Computed values

r2SCAN+rVV10, against HSE06's band edges gives cobalt at an interstitial site in MoTe2O7 [P2_1/c] an ionization energy of the deepest defect level, measured from the nearer band edge of 1.58 eV, a defect donor level below the conduction band edge of 0.97 eV and an acceptor charge transition level referenced to the VBM of 3.36 eV.
r2SCAN predicts that Cu7Se4 [R-3m] has a formation energy of -0.15 eV atom⁻¹.
r2SCAN gives the (111) face of Y2AlGe [P2_1/m] an electron work function of 3.73 eV.
r2SCAN gives Mn4Ir7Ge6 [Im-3m] (remark: the magnetic order is undecided) a maximum on-site magnetic moment of 4.19 Bohr magnetons, a saturation magnetization of 0.83 T, a Fermi-level spin polarization magnitude of 36 % and an energy of the lowest non-ferromagnetic order relative to the ferromagnetic state of 4 meV per magnetic atom. Experiment gives it an ordered moment of 4.11 μB (for Mn, 10 K, neutron powder diffraction).
r2SCAN gives In8Ga7MoF32 [Pm] a V/N of 16.0 A^3/atom.
r2SCAN predicts that Ta18W12TlIn5 [Pmm2] has a calculated band-gap energy of 0.00 eV.
PBEsol predicts that the (10-1) face of Y2GaSn [P2_1/m] has a γ_surf of 0.92 J m⁻².
r2SCAN predicts that the (10-11) face of SrTa2O6 [P-31m] has a VBM depth below vacuum of 7.43 eV.